Calculated properties

Formula	Symmetry	Case	Method	Remark	Result	measured
MoPAs	C2/m	neutral vacancy on the As sublattice, vs. pure elements, 36 atoms/cell	MACE-MPA-0 (machine-learned potential)	-	defect formation energy 1.8 eV	-
MgScAu2	P63/mmc	neutral Mg vacancy, 32-atom cell	DFT (r2SCAN)	-	density of states within about 0.4 eV of the Fermi energy 0.552 states/eV per atom	-
Zn3N2	Ia-3	Se substituting for Zn, 1 in 24	hybrid DFT (HSE06)	-	calculated largest energy gap near the Fermi level 0.875 eV; calculated occupied-unoccupied gap 0.875 eV	Zn3N2 (Ia-3): band gap 0.99 eV (film, optical gaps extrapolated to remove the Moss-Burstein shift)
La₃AgSiSe₇	P6₃	As dopant on a Se site (site 1 of 3), on 1 of 28 sublattice sites	CAM-B3LYP	-	calculated occupied-unoccupied gap 3.591 eV; total magnetization of the cell 1 Bohr magnetons; largest single-site spin moment (m_max) 0.342 Bohr magnetons	-
Cd₂Zn₂STe₃	Pm	neutral Te antisite on the S site, vs. pure elements, 32 atoms/cell	vdW-DF-C09	doubtful: it includes the strain energy of another functional's geometry	defect formation energy 1.0 eV	-
Hf2ZrTiN4	P3m1	(11-20) surface, 6.2 Å film	DFT (r2SCAN)	-	average nearest-neighbor distance 2.077 Å; film thickness (nucleus to nucleus) 4.689 Å; shortest interatomic contact 1.959 Å	-
LiRuO₃	Pnma	(001) slab, 10.0 Å thick	hybrid DFT (HSE06)	doubtful	EA 5.8 eV	-
Ti₃WRu₄	R3̄m	(112̄0) slab, 6.5 Å thick	hybrid DFT (HSE06)	-	density of states within about 0.2 eV of the Fermi energy 0.536 states/eV per atom	-